Computed values

Within PBEsol, the perovskite ZrBaS3(100) surface (space group Pnma) (film 7.1 angstroms in thickness) is found to have a calculated band gap of 1.57 eV. Measurements on bulk ZrBaS3 (Pnma) find a band gap of 1.78 eV (powder, diffuse reflectance).

YScN2 (space group P4/mmm) was studied in PET-OMat-S+D3(BJ) (machine-learned potential), where its volume equals 12.9 Å³/atom.

Within PBEsol, cubic TaBaO3 (space group Pm-3m) is found to have a density of states within about 0.4 eV of the Fermi level of 0.227 states/eV per atom.

Within r2SCAN, the orthorhombic TiZrPb2O6(010) surface (space group Amm2) (film 12.0 angstroms in thickness) (remark: doubtful: it includes the strain energy of another functional's geometry) is found to have a surface energy of 0.86 J/m2.